First-principles data

Formula  Symmetry  Case  Method  Computed smallest direct gap [eV]  experimental value
2H-SiC  -  -  GW (G₀W₀@PBEsol)  4.978  SiC (3C, F-43m): smallest direct gap = 6.0 eV (298 K)
BPS<sub>4</sub>  I-4  -  PBE0  4.037  BPS4 (alloy, Ibam): band gap = 3.3 eV (UV-vis-NIR spectroscopy)
wurtzite AlN  P6<sub>3</sub>mc  -  PBE0  6.284  band gap = 6.2 eV (2H, direct)
wurtzite BP  -  at 4 GPa  HSE06@PBE  3.601  BP (F-43m): smallest direct gap = 4.25 eV (film, photo- and electroreflectance)
zinc-blende GaAs  -  -  WC  0.353  band gap = 1.42 eV (300 K)
otavite (CdCO3)  R-3c  -  GGA-PBE  3.592  -
α-GaN  -  -2% biaxial strain in the (0001) plane  SCAN  2.275  unstrained GaN (P63mc): band gap = 3.39 eV (bulk)
zinc-blende InP  -  -1% biaxial strain in the (001) plane  PBE0@PBE  1.997  unstrained InP (cubic (-43m), F-43m): band gap = 1.35 eV
wurtzite ZnTe  -  -  DFT-LDA  1.409  ZnTe (P63mc): band gap = 2.3 eV (nanostructure, micro-photoluminescence of single nanowires at room temperature)
Al<sub>3</sub>NP<sub>2</sub>  P3m1  -  HSE06 hybrid DFT  0.844  -
wurtzite ZnS  P6<sub>3</sub>mc  at 2.5 GPa  mBJ  3.994  ZnS (2H, P63mc) at ambient pressure: band gap = 3.91 eV (2 K, gap at Gamma)
ScGaN2  P3m1  -  GW (G₀W₀@PBE)  3.445  -